{"compound": "O8Sr6Ti", "space_group": "Fm-3m, #225", "system": "barium incorporated on the strontium sublattice (BaSr), 1 out of 12", "method": "MACE-MPA-0 (machine-learned potential)", "substitution energy [eV]": 0.83}
{"compound": "Heusler Co2MnSi", "method": "BEEF-vdW", "net moment [μB/atom]": 1.25, "measured": "saturation moment per atom = 1.235 μB (polycrystal, 4.2 K, magnetisation at 70 kOe)"}
{"compound": "Mg2Cd3S3Te2", "space_group": "R3m", "method": "PBEsol", "elastic constant C33 [GPa]": 80.43, "elastic constant C44 [GPa]": 12.22, "Poisson's ratio (Hill average)": 0.358, "longitudinal speed of sound in a polycrystal [km/s]": 3.936, "transverse speed of sound in a polycrystal [km/s]": 1.851, "elastic Debye temperature [K]": 205.3}
{"compound": "Ga3GdO6", "space_group": "C2/m, #12", "method": "SevenNet-0 (machine-learned potential)", "shear modulus (Hill average) [GPa]": 52.85, "Young's modulus (Hill average) [GPa]": 138.3, "highest zone-centre vibration of the computed cell [cm⁻¹]": 723.3, "Poisson's ratio (Hill average)": 0.308, "longitudinal speed of sound in a polycrystal [km/s]": 5.667, "transverse speed of sound in a polycrystal [km/s]": 2.985}
{"compound": "N3Sr2Ta", "space_group": "C2/c, #15", "system": "selenium incorporated on the nitrogen sublattice (SeN) (site 1 of 4), 1 out of 12", "method": "HSE06", "substitution energy [eV]": 1.52}
{"compound": "SbSc2Te", "space_group": "R3m, #160", "method": "r2SCAN", "density of states within about 0.2 eV of the Fermi level [states/eV per atom]": 0.685, "mean Fermi velocity [10⁵ m/s]": 2.887}
{"compound": "CuGaO3SSr2 (100)", "space_group": "P4/nmm, #129", "system": "film thickness 3.8 Å", "method": "LDA+U", "remark": "doubtful: it includes the strain energy of another functional's geometry", "surface energy [J/m2]": 1.16}
{"compound": "red copper oxide (Cu2O)", "space_group": "Cmcm, #63", "system": "(100) surface, film thickness 7.4 Å", "method": "PBEsol", "electron affinity [eV]": 4.38, "measured": "Cu2O (cuprite, Pn-3m): electron affinity = 3.3 eV (approximate)"}
{"compound": "InIr2Zr", "space_group": "I4/mmm, #139", "method": "PBEsol", "density of states within about 0.2 eV of the Fermi level [states/eV per atom]": 0.257, "mean Fermi velocity [10⁵ m/s]": 8.065, "shear modulus (Hill average) [GPa]": 95.04, "Young's modulus (Hill average) [GPa]": 248.6, "elastic constant C11 [GPa]": 298.5, "elastic constant C12 [GPa]": 160.4}
{"compound": "Ca2Cu4ZnGa3", "space_group": "P-4m2", "method": "r2SCAN", "density of states within about 0.4 eV of the Fermi level [states/eV per atom]": 0.443}
{"compound": "CrMgO7P2", "space_group": "C2, #5", "method": "r2SCAN", "largest spin moment on one atom [μB]": 3.382}
{"compound": "HfMn", "space_group": "Fd-3m", "system": "Y substituting for Hf, 1 in 12", "method": "r2SCAN", "remark": "doubtful: the cells may be in different spin or electronic states, so their differences needn't come from the stated change", "lattice constant a [Å]": 12.01, "mean distance from the doped site to its 14 nearest neighbours [Å]": 3.164, "change in volume per atom [%]": 13.39}
{"compound": "Rh3SiY2", "space_group": "R-3m, #166", "system": "neutral boron in an interstitial position (B_i), calculated in a cell of 24 atoms", "method": "LDA", "density of states within about 0.4 eV of the Fermi level [states/eV per atom]": 0.485}
{"compound": "AgCoCuNi3Sn2", "space_group": "Pm, #6", "method": "PBEsol", "density of states within about 0.4 eV of the Fermi level [states/eV per atom]": 0.837, "spin polarisation near the Fermi level [%]": -21.40, "largest spin moment on one atom [μB]": 0.673, "energy of mixing from Ni3AgCu2Sn2 and Ni3AgCo2Sn2 in the Pm structure [meV/atom]": 17.46}
{"compound": "HfN4Nb2W", "space_group": "P-6m2, #187", "method": "AM05", "density of states within about 0.4 eV of the Fermi level [states/eV per atom]": 0.354}
{"compound": "Cu2La2O5", "space_group": "Pbam, #55", "system": "molybdenum incorporated on the lanthanum sublattice (MoLa), 1 out of 8", "method": "HSE06", "remark": "doubtful: it includes the strain energy of another functional's geometry", "substitution energy [eV]": 2.91}
{"compound": "Hf4Te3SeH4I4", "space_group": "R3m", "method": "rVV10", "elastic constant C44 [GPa]": 9.19, "highest zone-centre vibration of the computed cell [cm⁻¹]": 1020, "energy of mixing from HfTeHI and HfSeHI in the R3m structure [meV/atom]": 1.759, "Poisson's ratio (Hill average)": 0.265}
{"compound": "Ag2CuS4Sn", "space_group": "I-4, #82", "system": "neutral oxygen in an interstitial position (O_i), calculated in a cell of 32 atoms", "method": "HSE06", "density of states within about 0.4 eV of the Fermi level [states/eV per atom]": 0.440}
{"compound": "Ga9Mg2Zn", "space_group": "P4/mmm, #123", "system": "neutral native magnesium interstitial (Mg_i), calculated in a cell of 24 atoms", "method": "HISS", "density of states within about 0.4 eV of the Fermi level [states/eV per atom]": 0.253}
{"compound": "SiY3 (010)", "space_group": "Pnma, #62", "system": "film thickness 4.5 Å", "method": "PBEsol", "work function [eV]": 2.86}
{"compound": "AsGa2In3Sb4 (100)", "space_group": "Imm2, #44", "system": "film thickness 6.7 Å", "method": "AM05", "remark": "doubtful: the gap is so narrow that the bands may be crossed or inverted", "computed smallest direct gap [eV]": 0.319}
{"compound": "zinc-blende GaSb", "space_group": "F-43m", "system": "Mn substituting for Ga, 1 in 16", "method": "MS0", "computed gap between filled and empty levels [eV]": 0.000}
{"compound": "CdF6MgRb2", "space_group": "P4/mmm, #123", "system": "bismuth incorporated on the cadmium sublattice (BiCd), 1 out of 4", "method": "r2SCAN", "computed widest gap near the Fermi level [eV]": 5.220, "computed gap between filled and empty levels [eV]": 0.000}
{"compound": "Cu4GeHg2S8Sn", "space_group": "Amm2, #38", "method": "PBEsol+D3(BJ)", "remark": "doubtful: it includes the strain energy of another functional's geometry", "energy of mixing from Cu2HgSnS4 and Cu2HgGeS4 in the I-42m structure [meV/atom]": 3.819}